DFT results

formula & space group & observed & theory & remark & result \\
\hline
CsCl-type ScRu & - & a = 3.203 Å (experimental lattice constant quoted from earlier work) & AM05 & - & lattice constant a 3.165 Å \\
RbY(TeO$_{3}$)$_{2}$ & Pnma & - & r²SCANh & - & computed band gap 4.2 eV \\
La5Ge3 & P63/mcm & - & r²SCAN+D3 & - & volume 30 Å³ per atom \\
L12 LuPt3 & Pm-3m & - & GGA-PBEsol & - & net moment 0.0 μB per atom \\
cubic Laves phase CeAl$_{2}$ & - & - & LAK & in its own antiferromagnetic order & net moment 0.0 μB per atom \\
cubic NaClO$_{3}$ & - & a = 6.583 Å (cubic) & HSEsol & - & lattice constant a 6.520 Å \\
AgAsSe$_{2}$ & R$\bar{3}$m & a = 3.915, c = 20.376 Å (diffraction) & revPBE & - & lattice constant a 3.944 Å; lattice constant c 19.979 Å \\
L21 Ni$_{2}$NbAl & - & - & MACE-MPA-0 (a learned potential that was trained on PBE), at its own relaxed structure and not DFT's & - & energy of formation -0.4 eV per atom \\